Simulation summary

At the PET-OMAD-S (machine-learned potential) level, NbTiHf2N4 [Pmn2_1] shows a lowest zone-center optical phonon frequency (negative if imaginary) of 92.89 cm-1.
According to HSE06@PBE, WZrAg2O6 [R-3] has a theoretical band gap of 3.24 eV.
At the PBEsol level, Ge7Si3 [R3m] (+1.5% biaxial strain in the (0001) plane) shows a strain along the (0001) plane normal of -0.584 %.
At the LDA level, GeSi4C [Imm2] (-1% uniaxial strain parallel to [001]) shows a density of states N(E) averaged over approximately EF ± 0.2 eV of 0.045 states/eV per atom, an E_strained − E_unstrained of 0.771 meV atom⁻¹ and a stress along the uniaxial loading direction (positive for tension) of -1.473 GPa.
At the MACE-MPA-0 (machine-learned potential) level, PdCoBaAs2 [I-4m2] (remark: not the ground state; without LO-TO splitting) shows a highest-frequency Γ mode without LO–TO splitting of 196 cm-1.
At the SevenNet-l3i5 (machine-learned potential) level, HfSrP2 [R-3m] shows a G_VRH of 43.10 GPa, an E_Hill of 110.1 GPa, a c11 of 138.8 GPa, a c12 of 48.68 GPa, a c13 of 60.13 GPa and a c33 of 124.8 GPa.
At the SCAN level, Zn3PSb [Pmm2] (under biaxial strain of +2.4% in the (001) plane) shows a density of states N(E) averaged over approximately EF ± 0.2 eV of 0.161 states/eV per atom.
According to HSE06@PBE, Mo2W2S3Se5 [P3m1] ((0001) biaxial strain, ε∥ = -3%, ε⊥ = 0) has a theoretical direct band gap of 1.953 eV.
At the PBEsol level, purple plague (AuAl2) [Fm-3m] shows a density of states N(E) averaged over approximately EF ± 0.2 eV of 0.301 states/eV per atom, an avg. Fermi velocity vF of 10.96 10⁵ m/s and a melting point of 1219 K. As measured, it has a melting point of 1333 K.
According to PBEsol, NiCo2Ti2Si4 [P3m1] ((11-20) biaxial strain, ε∥ = +1.5%, ε⊥ = 0) has a density of states N(E) averaged over approximately EF ± 0.2 eV of 0.523 states/eV per atom and a ⟨σ∥⟩ (tension positive) of 5.189 GPa.
According to r2SCAN, Al4P2AsSb [P-42m] has a volume of 23.1 Å³/atom.
According to PBEsol, NiTi4P [P4/mcc] (under biaxial strain of +1.5% in the (100) plane) has a theoretical band gap of 0.00 eV.